[r2SCAN] KSnAs (P63mc), (10-10) surface, 10.7 Å film: work function φ = 3.07 eV
[LDA] LaLuO3 (Pnma): mean atomic volume = 13.8 A^3/atom
[LDA] ScAgP2S6 (P-31c), 2D form, 1 ML: directionally averaged hole effective mass (harmonic mean) = 0.782 mₑ
[MACE-MPA-0 (machine-learned potential)] Ta2O5 (C2/m): formation energy from the elements = -3.01 eV atom⁻¹ [experiment: Ta2O5 (phase not stated): formation enthalpy -2090 kJ/mol (298 K)]
[PBEsol] InGa2AlO6 (Cm), Cd_Ga center (site 1 of 2), on 1 of 6 sublattice sites: total magnetic moment per cell = 1 μB, highest spin moment of any atom = 0.160 μB
[PBE+D3(BJ)] Hf2ZrSe6 (C2/m), Bi_Se center (next to 3 Hf), on 1 of 36 sublattice sites: substitution energy E_sub = 2.68 eV
[SevenNet-l3i5+D3(BJ) (machine-learned potential)] BiSb3Se2Te4 (Cm): formation energy from the elements = -0.23 eV atom⁻¹
[LDA] Fe(111) surface (Im-3m), 12.7 Å thick layer: spin polarization near EF = 26.67 %, highest spin moment of any atom = 2.371 μB
[r2SCAN] ScAlIn2O6 (R3) (remark: doubtful: it includes the strain energy of another functional's geometry): formation energy from the elements = -2.68 eV atom⁻¹
[PBE+D3(BJ)] BiSb3STe5 (Cm), sheet, 1 layer (remark: doubtful): VBM depth below vacuum = 4.49 eV
[PBEsol] GdGaO3(001) surface (C2/m), 17.3 Å thick layer: surface energy σ = 1.82 J m-2
[r2SCAN] NbWTe4, 2D form, in-plane strain εxx = εyy = +3%: work function φ = 5.07 eV
[PBE] GaSb(110) surface, 6.5 Å thick layer (remark: doubtful: it includes the strain energy of another functional's geometry): surface energy σ = 0.49 J m-2
[r2SCAN] B2 RuAl (Pm-3m), Pt_Ru center, on 1 of 16 sublattice sites: substitution energy E_sub = -1.48 eV
[PBE] TiTaNbMo3 (Cmm2), (010) surface, 9.1 Å film: work function φ = 4.21 eV
[PBEsol] cubic SrF2 (Fm-3m), O substituting for F, 1 in 16: unit cell dimension a = 5.767 Å, ⟨dNN⟩ (dopant site, 4-fold coordination) = 2.511 Å, per-atom volume change ΔV/V0 = 0.481 %
[r2SCAN] Mg3CdF8 (P2/m), neutral F vacancy (site 4 of 4), 24-atom cell (remark: doubtful): total magnetic moment per cell = 0.124 μB, highest spin moment of any atom = 0.024 μB
[PBEsol] GeSi3 (R3m), (11-20) surface, 3.9 Å film, hydrogen-capped: EA = 2.97 eV
[PBEsol] 4H-Ag (P63/mmc), neutral Ag interstitial, 36-atom cell: maximum displacement of a host atom from its unrelaxed position = 1.160 Å
[LDA] TaNbO5 (Pm), Br_O center (next to 2 Ta), on 1 of 20 sublattice sites: substitution energy E_sub = 4.10 eV
[optB88-vdW] Hf2ZrS6 (C2/m) (remark: doubtful): average electron effective mass = 0.58 mₑ
[PBEsol] CaSnO3 (R-3): calculated largest energy gap near the Fermi level = 3.051 eV, calculated gap between the highest occupied and lowest unoccupied levels = 3.051 eV [experiment: band gap 4.4 eV (powder, optical absorption)]
[PBE] NbMoAlC (P-6m2): density of electronic states g(E) within roughly 0.4 eV on either side of the Fermi level = 0.476 states/eV per atom
[PET-OMat-S (machine-learned potential)] Sn6Ge3Pb2Si (C2): mean atomic volume = 32.8 A^3/atom
[optB86b-vdW] B19 WIr(001) surface (Pmma), 14.6 Å thick layer (remark: doubtful: it includes the strain energy of another functional's geometry): surface energy σ = 2.90 J m-2
[PBEsol] Cu, (110) film, about 8 Å thick, with Ni for the outermost Cu: total magnetic moment per atom = 0.11 μB/atom
[PBEsol] CdZnSn2O6 (R3): calculated band gap Eg = 1.19 eV
[LDA] Pd, (111)-oriented slab, ca. 11 Å thick: work function φ = 5.62 eV
[optB86b-vdW] ZrPtSi2 (Pmn21), (100) surface, 8.1 Å film (remark: doubtful: it includes the strain energy of another functional's geometry): surface energy σ = 1.42 J m-2
[LDA] NiWO4 (P2/c), (001) surface, 9.7 Å film: highest spin moment of any atom = 1.471 μB
[PET-OMAD-S (machine-learned potential)] NiSe2 (Pa-3), S_Se center, on 1 of 16 sublattice sites: substitution energy E_sub = 0.02 eV
[PBE] BaPb (Cmcm), (100) surface, 10.6 Å film: surface energy σ = 0.60 J m-2